monoclinic Ba1 Cu6 Se1 Te6 (P2, no. 3) was studied in r2SCAN meta-GGA, where its unit-cell parameter a equals 6.948 Å, its cell parameter along the b axis equals 6.968 Å and its lattice parameter c equals 7.045 Å. Within DFT (PBEsol), an Al-for-Si substitution (Al_Si) in orthorhombic Cu2 Fe1 Se4 Si1 (Fmm2, no. 42) (1 in every 4 substituted) is found to have a unit-cell parameter a of 7.724 Å, a cell parameter along the b axis of 7.761 Å, a lattice parameter c of 10.93 Å, an average bond length at the dopant site (4 nearest neighbors) of 2.398 Å and a change in cell volume per atom of 0.614 %. Within r2SCAN meta-GGA, a C-for-Si substitution (C_Si) in tetragonal Si1 Ti2 (I4/mcm, no. 140) (1 in every 8 substituted) is found to have a unit-cell parameter a of 6.059 Å, a lattice parameter c of 4.887 Å, an average bond length at the dopant site (10 nearest neighbors) of 2.480 Å and a change in cell volume per atom of -3.060 %. tetragonal Ag2 Mg1 S4 Sn1 (P-42m, no. 111) was studied in r2SCAN meta-GGA, where its unit-cell parameter a equals 5.652 Å and its lattice parameter c equals 5.978 Å. monoclinic In2 Mn1 S6 Zr2 (C2/m, no. 12) was studied in r2SCAN meta-GGA (remark: not the ground state), where its unit-cell parameter a equals 6.409 Å, its cell parameter along the b axis equals 11.14 Å and its lattice parameter c equals 7.729 Å. monoclinic Re1 S4 W1 (Cm, no. 8) was studied in r2SCAN+D3(BJ), where its unit-cell parameter a equals 12.44 Å, its cell parameter along the b axis equals 3.163 Å, its lattice parameter c equals 5.501 Å, its ρ_calc equals 7.733 g cm⁻³, its average distance from each atom to its closest neighbor equals 2.385 Å and its interaxial angle β in the conventional cell equals 98.60 deg. La substituting for Y in YHfCo4 (F-43m) (1 in 4) was studied in r2SCAN meta-GGA (remark: doubtful: two programs disagree under PBEsol), where its unit-cell parameter a equals 7.038 Å, its average bond length at the dopant site (16 nearest neighbors) equals 2.985 Å and its change in cell volume per atom equals 0.956 %. A Si-for-Al substitution (Si_Al) (next to 3 Sb and 1 Se) in orthorhombic Al5 Sb3 Se3 (Pmm2, no. 25) (1 in every 20 substituted) was studied in r2SCAN meta-GGA, where its unit-cell parameter a equals 4.195 Å, its cell parameter along the b axis equals 12.44 Å, its lattice parameter c equals 5.976 Å, its average bond length at the dopant site (4 nearest neighbors) equals 2.542 Å and its change in cell volume per atom equals -0.237 %. A Bi-for-Sb substitution (Bi_Sb) in monoclinic Cd1 P1 Sb1 (C2, no. 5) (1 in every 8 substituted) was studied in r2SCAN meta-GGA, where its unit-cell parameter a equals 4.780 Å, its cell parameter along the b axis equals 11.62 Å, its lattice parameter c equals 6.263 Å, its average bond length at the dopant site (4 nearest neighbors) equals 2.894 Å and its change in cell volume per atom equals 0.488 %. An In-for-Cd substitution (In_Cd) (site 1 of 3) in monoclinic ordered Cd0.75Hg0.25Se (Pm, no. 6) (1 in every 12 substituted) was studied in r2SCAN meta-GGA, where its unit-cell parameter a equals 7.063 Å, its cell parameter along the b axis equals 4.388 Å, its lattice parameter c equals 7.574 Å, its average bond length at the dopant site (4 nearest neighbors) equals 2.657 Å and its change in cell volume per atom equals 1.035 %. Within r2SCAN meta-GGA, an O-for-N substitution (O_N) in trigonal C6 Cd2 N6 Os1 (P-31m, no. 162) (1 in every 18 substituted) is found to have a unit-cell parameter a of 6.401 Å, a lattice parameter c of 6.582 Å, a mean separation between the doped site and its nearest neighbour (NN) of 1.164 Å and a change in cell volume per atom of 0.739 %. Ba2SH2 (P-3m1) was studied in HSE06 hybrid DFT, where its unit-cell parameter a equals 4.502 Å, its lattice parameter c equals 7.318 Å, its ρ_calc equals 3.992 g cm⁻³, its average distance from each atom to its closest neighbor equals 2.803 Å and its smallest interatomic separation equals 2.708 Å. SrAu2ZnGa (I-4m2) was studied in r2SCAN meta-GGA, where its unit-cell parameter a equals 4.375 Å and its lattice parameter c equals 11.27 Å. K2NaAg3C6N6 (P-31m) was studied in DFT (PBEsol), where its unit-cell parameter a equals 6.850 Å and its lattice parameter c equals 8.656 Å. Experimentally, it has a = 7.051, c = 8.577 Å (diffraction). A Ru-for-Ni substitution (Ru_Ni) (site 1 of 2) in tetragonal La-438 (I4/mmm, no. 139) (1 in every 6 substituted) was studied in r2SCAN meta-GGA, where its unit-cell parameter a equals 3.992 Å, its lattice parameter c equals 26.06 Å, its average bond length at the dopant site (4 nearest neighbors) equals 2.025 Å and its change in cell volume per atom equals 2.127 %. Within DFT (PBEsol), orthorhombic nickel(II) metavanadate (Amm2, no. 38) is found to have a unit-cell parameter a of 5.140 Å, a cell parameter along the b axis of 5.334 Å and a lattice parameter c of 9.186 Å. A Cd-for-Y substitution (Cd_Y) in ThSi2-type yttrium disilicide (1 in every 18 substituted) was studied in r2SCAN meta-GGA, where its unit-cell parameter a equals 3.997 Å, its lattice parameter c equals 14.44 Å, its average bond length at the dopant site (12 nearest neighbors) equals 3.072 Å and its change in cell volume per atom equals 0.236 %. Within r2SCAN meta-GGA, Se substituting for I (site 2 of 2) in a sheet of Bi2STeI2 (1 in 12) is found to have a unit-cell parameter a of 4.270 Å, a cell parameter along the b axis of 7.509 Å, a vertical distance between the top and bottom atoms of 4.089 Å, an average bond length at the dopant site (3 nearest neighbors) of 2.871 Å and a per-atom area change ΔA/A_0 of -1.210 %. Within r2SCAN meta-GGA, Co substituting for V in A15 V3Pt (Pm-3n) (1 in 24) is found to have a unit-cell parameter a of 4.772 Å, an average bond length at the dopant site (14 nearest neighbors) of 2.759 Å and a change in cell volume per atom of -0.753 %. Within r2SCAN meta-GGA, cubic ordered AlSb0.75P0.25 (P-43m, no. 215) is found to have a unit-cell parameter a of 5.998 Å. Within DFT (PBEsol), trigonal Cd1 Se4 Te2 Zn5 (P31m, no. 157) is found to have a unit-cell parameter a of 7.154 Å, a lattice parameter c of 6.797 Å, a ρ_calc of 5.568 g cm⁻³, an average distance from each atom to its closest neighbor of 2.489 Å and an average distance between Te and its 4 nearest neighbours of 2.612 Å. Within r2SCAN meta-GGA, orthorhombic Cd1 Cu2 S2 Si1 Te2 (Fmm2, no. 42) is found to have a unit-cell parameter a of 8.195 Å, a cell parameter along the b axis of 8.265 Å, a lattice parameter c of 11.01 Å, a ρ_calc of 5.230 g cm⁻³, an average distance from each atom to its closest neighbor of 2.357 Å and a smallest interatomic separation of 2.176 Å. Within rVV10, a Zr-for-Y substitution (Zr_Y) in orthorhombic O1 Se2 Sn1 Y1 (Cmme, no. 67) (1 in every 6 substituted) is found to have a unit-cell parameter a of 5.526 Å, a cell parameter along the b axis of 5.532 Å, a lattice parameter c of 15.05 Å, an average bond length at the dopant site (4 nearest neighbors) of 2.111 Å and a change in cell volume per atom of -1.415 %. Within r2SCAN meta-GGA, hexagonal As1 C2 Hf4 In1 (P-6m2, no. 187) is found to have a unit-cell parameter a of 3.369 Å and a lattice parameter c of 13.62 Å.